Ruddlesden-Popper Ba2SnO4 (I4/mmm) by MACE-MPA-0 (machine-learned potential) → V/N 17 Å³ per atom; vs experiment: volume 16.17 Å³/atom (diffraction)
Sn4S5Te2Se (Cm) by MACE-MPA-0 (machine-learned potential) → V/N 27 Å³ per atom
Ba2RuNbO6 (P4/mmm) by revPBE → N(E) within ~0.4 eV of E_F 0.291 states/eV per atom, degree of spin polarisation around E_F -26.80 %, maximum local spin moment 0.937 μ_B
Sc2Pt3Si2 (010) surface (Pbam), 13.0 Å thick layer by r2SCAN+rVV10 → N(E) within ~0.2 eV of E_F 0.386 states/eV per atom
hcp Ru (P63/mmc) by GGA-PBEsol → N(E) within ~0.2 eV of E_F 0.805 states/eV per atom, mean Fermi speed 6.706 10⁵ m/s
PdNiSi2, (010) film, film thickness ~11 Å, plane indexed on the ordered lattice, Sn replacing the outermost Si atoms by GGA-PBEsol → vacuum work function 4.5 eV
Ba3SrZr4O12 (Pm) by SevenNet-l3i5 (machine-learned potential) → enthalpy of formation -3.2 eV/atom
GeSi2N4 (I-42d) by GGA-PBE → V/N 10 Å³ per atom
FeCoSi4 (R-3m), Ga-for-Fe substitution, sublattice concentration 1/4 by GGA-PBE (remark: doubtful) → substitutional energy 1.5 eV
C (R-3m), sheet, layer number N = 1 by HSEsol (remark: doubtful) → vacuum work function 4.4 eV; vs experiment: C (graphene, P63/mmc): work function 4.6 eV (monolayer)
BiSbSeTe2 (P2/m), sheet, 1 layer by PBE+D3 (remark: doubtful: it includes the strain energy of another functional's geometry) → enthalpy of formation -0.2 eV/atom
W3Mo (Cmmm), (010) surface, 8.9 Å film by r2SCAN meta-GGA (remark: doubtful: it includes the strain energy of another functional's geometry) → γ_surf 3.4 J/m^2